Calculated properties

compound, space group, system, functional, remark, result, measured
Ga2CuAgO4, No. 187, -, PBEsol, -, volume per atom 11.4 A^3/atom, -
Sr2As2O2TeSe2, No. 12, -, r²SCAN+D3(BJ), -, directionally averaged hole effective mass (harmonic mean) 0.264 m_e, -
B4P3Sb, No. 38, +1.5% axial strain in the [001] direction, r2SCAN, -, E_strain 2.509 meV atom⁻¹; uniaxial stress σ (positive in tension) 4.185 GPa, -
Pt5Au, P4/mmm, -, MS1, -, formation energy 0.03 eV per atom, -
Fe2TiZr, No. 123, -, HSE06, -, theoretical energy band gap 0.00 eV, -
alpha-cristobalite SiO2, P41212, -, PBEsol, -, volume per atom 14.8 A^3/atom, volume 14.35 Å³/atom (diffraction)
Ga3Al2PAs4, R3m, -0.8% uniaxial strain along [11-20], PET-OMat-S+D3(BJ) (machine-learned potential), -, E_strain 0.510 meV atom⁻¹; uniaxial stress σ (positive in tension) -0.902 GPa, -
Al2ScYN4, No. 12, -1.2% isotropic strain within the (010) plane, PBEsol, -, static εr 34.1, -
SnPb2S3, No. 71, -, SCAN, -, theoretical energy band gap 0.16 eV, -
chalcopyrite ZnSnAs2, I-42d, at 2 GPa, r2SCAN, -, "lattice constant a 5.805 Å; c-axis lattice parameter 11.65 Å; mass density 5.647 g/cc; average nearest-neighbor distance ⟨dNN⟩ 2.479 Å; ⟨dNN⟩ (Sn site, 4-fold coordination) 2.601 Å", "ZnSnAs2 (I-42d) at ambient pressure: density 5.53 g/cm³ (298 K, pycnometry); ZnSnAs2 (chalcopyrite, I-42d) at ambient pressure: a = 5.851, c = 11.704 Å (298 K)"
CuCaB, No. 187, -, HISS, doubtful, average Fermi velocity 6.647 10⁵ m/s, -
SnIrCa, No. 129, -, PET-OMAD-S (machine-learned potential), -, volume per atom 22.4 A^3/atom, -
TaGa2AsO8, No. 65, -1.2% isotropic strain within the (010) plane, r²SCAN+D3(BJ)-ATM+SOC, -, theoretical energy band gap 1.92 eV, -
BeZn4S4Te, R3m, "-3.6% uniaxial strain along [11-20], other dimensions held", r2SCAN, -, E_strain 10.29 meV atom⁻¹; uniaxial stress σ (positive in tension) -4.693 GPa, -
Zr2AgIn, Pmmm, -, PBEsol, -, bulk modulus 111 GPa, -
WNbO4, No. 65, -, PBEsol, without LO-TO splitting, ω_max(Γ) 691 cm^-1, -
Ti2MoAlN2, Imm2, -, r2SCAN, -, minimum optical phonon frequency ω_min at the Γ point (imaginary modes negative) 137.1 cm^-1, -
Zn2NaCsP2, No. 164, -, GW (G0W0@r²SCAN), -, theoretical smallest direct gap 1.707 eV, -
PtPdTe10, No. 2, -, LDA, doubtful: it includes the strain energy of another functional's geometry, formation energy -0.14 eV per atom, -
CdHf, No. 129, -, LDA, -, DOS within ~0.2 eV of EF 0.647 states/eV per atom, -
Rb2TeBr4I2, I4/m, -, PBEsol, -, bulk modulus 11 GPa, -
Zn4Sb2IBr, I-4, -, PET-OMAD-S (machine-learned potential), -, bulk modulus 34 GPa, -
VMnFeSn, F-43m, -, HISS, -, GH 155.8 GPa; Young's modulus (Voigt–Reuss–Hill average) 384.5 GPa; stiffness matrix element C11 439.3 GPa; stiffness matrix element C12 141.5 GPa; stiffness matrix element C44 160.6 GPa; VRH Poisson's ratio 0.234, -
Cs2H2FCl3, No. 42, -2.4% axial strain in the [100] direction, PBEsol, -, E_strain 0.705 meV atom⁻¹; uniaxial stress σ (positive in tension) -0.344 GPa, -
VSc3O4Cl4, No. 42, -, rVV10, -, magnetic moment 0.17 μB/atom, -
Cu2SiTe3, No. 36, -, rVV10, doubtful: it includes the strain energy of another functional's geometry, formation energy 0.03 eV per atom, -
chalcopyrite ZnSiP2, I-42d, at 10 GPa, PBE0, -, theoretical energy band gap 2.44 eV, "ZnSiP2 (chalcopyrite, I-42d): band gap 2.13 eV (300 K, pseudodirect, undoped)"
CdAgAsO4, No. 82, -, r2SCAN, -, electron effective mass m* 0.37 m_e, -
AuSr2P, No. 225, -, PBEsol+D3, -, directionally averaged hole effective mass (harmonic mean) 0.146 m_e; GH 32.44 GPa; Young's modulus (Voigt–Reuss–Hill average) 80.96 GPa; stiffness matrix element C11 113.5 GPa; stiffness matrix element C12 23.49 GPa, -
AlWO4, No. 12, -0.5% isotropic strain within the (010) plane, PET-OMat-S+D3(BJ) (machine-learned potential), doubtful, minimum optical phonon frequency ω_min at the Γ point (imaginary modes negative) 148.0 cm^-1, -
LuSb2O4Cl, No. 123, "(100)-plane biaxial strain: +2.4%, cell clamped out of plane", r²SCAN+D3(BJ), -, "E_strain 9.874 meV atom⁻¹; average in-plane normal stress (+ tensile, − compressive) 4.128 GPa", -
Cu7P, No. 225, -, r2SCAN, -, DOS within ~0.2 eV of EF 0.294 states/eV per atom, -